Calculated properties

With PET-OMat-S (machine-learned potential), we obtain for AgGa₂AsSe₂ [I4̄m2, tetragonal] a lowest optical phonon at the zone centre (negative if imaginary) of 38.88 cm⁻¹. Calculations on orthorhombic BeSiN₂ (-0.8% biaxial strain in the (001) plane) with BLYP yield a calculated band gap of 5.43 eV. Calculations on V2Se3Te [P-6m2] with DFT (PBEsol) (remark: doubtful: it includes the strain energy of another functional's geometry) yield a formation energy of -0.60 eV/atom. With HSE06 hybrid DFT, we obtain for PdAg5 [Cmmm] (+1.6% biaxial strain in the (100) plane) a lowest optical phonon at the zone centre (negative if imaginary) of 84.06 cm⁻¹. Calculations on Ti₃V₃Al₂C₄ [P3̄m1, trigonal] (on the lattice of Ti3Ta3Al2C4) with r2SCAN meta-GGA yield a mean distance to the nearest neighbour of 2.226 Å and a mean distance from the V site to its first shell of neighbours of 2.106 Å. Calculations on SrIn2I4 [C2/m] (at 2 GPa) with AM05 yield a volume of 37.7 Å³/atom. With PET-OMat-S (machine-learned potential), we obtain for BeCdPb₂Bi₄ [I4̄, tetragonal] a bulk modulus of 32 GPa. Calculations on In3P2As [P3m1] with r2SCAN+rVV10+SOC yield a formation energy of -0.35 eV/atom. With rMS-RPBEl, we obtain for Sc₃O₄Br [P4/mmm, tetragonal] an electron effective mass of 1.01 m_e. With DFT (PBEsol), we obtain for cotunnite HfO₂ [Pnma, orthorhombic] (-3% uniaxial strain along [010], other dimensions held) a calculated smallest direct gap of 2.995 eV. When unstrained HfO2 (monoclinic, P21/c) is measured, the smallest direct gap is 5.61 eV (powder, 300 K, diffuse reflectance). With r2SCAN+D3(BJ), we obtain for Sc3ZnGa2 [P4/mmm] a formation energy of -0.62 eV/atom. Calculations on AgAuI₂ [C2/m, monoclinic] with WC yield a calculated smallest direct gap of 2.475 eV. Calculations on SrNi [P63/mmc] (on the lattice of BaNi) with HSE06 hybrid DFT (remark: without LO-TO splitting) yield a highest zone-center phonon of 216 cm-1. Calculations on Al4PAs3 [P-4m2] with r2SCAN meta-GGA yield a hole mass (harmonic mean over directions) of 0.290 m_e. Calculations on Hg₃Pb₂Se₅ [R3m, rhombohedral] with DFT (PBEsol) yield a volume of 32.2 Å³/atom. Calculations on AuAg2Sn [P4/mmm] with DFT (PBEsol) yield an elastic Debye temperature of 177.4 K. Calculations on Ba₃MoO₆ [C2/m, monoclinic] with AM05 yield a formation energy of -2.52 eV/atom. Calculations on WRuCu2 [Ama2] with vdW-DF-cx (remark: doubtful: it includes the strain energy of another functional's geometry) yield a formation energy of 0.24 eV/atom. With DD-RSH-CAM, we obtain for ordered ZnS₀.₅Se₀.₅ [R3m, rhombohedral] (+2% biaxial strain in the (0001) plane, other dimensions held) a calculated band gap of 2.94 eV. Calculations on ScCoIr₂B₂ [Cccm, orthorhombic] (+2% biaxial strain in the (010) plane) with HSE06 hybrid DFT yield a calculated band gap of 0.00 eV. With DFT (PBEsol), we obtain for Nb₂W₂RuC₅ [P3m1, trigonal] a bulk modulus of 343 GPa. With DFT (PBEsol), we obtain for NaLiTiTeO₆ [R3, rhombohedral] (remark: doubtful) a hole mass (harmonic mean over directions) of 3.688 m_e. Calculations on ordered MgS₀.₆Se₀.₄ [Cm, monoclinic] with BLYP yield a formation energy of -1.58 eV/atom. With HSE06 hybrid DFT, we obtain for Li₅NBr₂ [Immm, orthorhombic] (+2.25% shear strain between [010] and [100]) a lowest optical phonon at the zone centre (negative if imaginary) of 77.78 cm⁻¹.